Calculated properties

| Formula | Space group | Case | Theory | Remark | Result | experimental value |
|---|---|---|---|---|---|---|
| 4H-SiC | P63mc | - | AM05 | - | volume 10.3 Å³ per atom | SiC (R3m): volume = 10.36 Å³/atom (diffraction) |
| Pb₃SnTi₂O₉ | Cmmm, #65 | - | AM05 | doubtful | electron effective mass 1.21 electron masses | - |
| Ge2BiGaTe5 | P3m1 | - | rev-vdW-DF2 | - | volume 28.9 Å³ per atom | - |
| PdVSi₂ | Pmc2₁, #26 | - | PET-OMat-S (machine-learned potential) | - | formation energy -0.39 eV per atom | - |
| ordered Cd₀.₅Zn₀.₅O | P3m1, #156 | ε_biax = -2.25% in the (0001) plane, all other strains zero | PET-OMAD-S (machine-learned potential) | without LO-TO splitting | highest zone-center phonon 571 cm⁻¹ | - |
| MoHfCN | P4/mmm, #123 | - | DFT (PBEsol) | - | bulk modulus 304 GPa | - |
| B₂AsN | P4̄m2, #115 | - | HSE03 | - | theoretical smallest direct gap 0.407 eV | - |
| ordered RbCl₀.₅Br₀.₅ | P4mm, #99 | - | DFT (PBE) | - | formation energy -1.86 eV per atom | - |
| PbCdSeTe | Amm2, #38 | at p = 8 GPa | DFT (PBEsol) | - | volume 25.0 Å³ per atom | - |
| InAlSeTe | P3m1 | +1.6% biaxial strain in the (0001) plane | rev-vdW-DF2 | - | volume 31.2 Å³ per atom | - |
| Mg₂ScTa | Pmm2, #25 | - | DFT (PBE) | doubtful: it includes the strain energy of another functional's geometry | formation energy 0.26 eV per atom | - |
| PdNiGe2 | P21/m | -1% biaxial strain in the (001) plane | DFT (PBE) | - | lattice constant a 5.550 Å; lattice constant b 3.522 Å; lattice constant c 6.176 Å; density 8.540 g/cm³; mean distance to the nearest neighbour 2.415 Å; shortest distance from Ni to its first shell of neighbours 2.355 Å | - |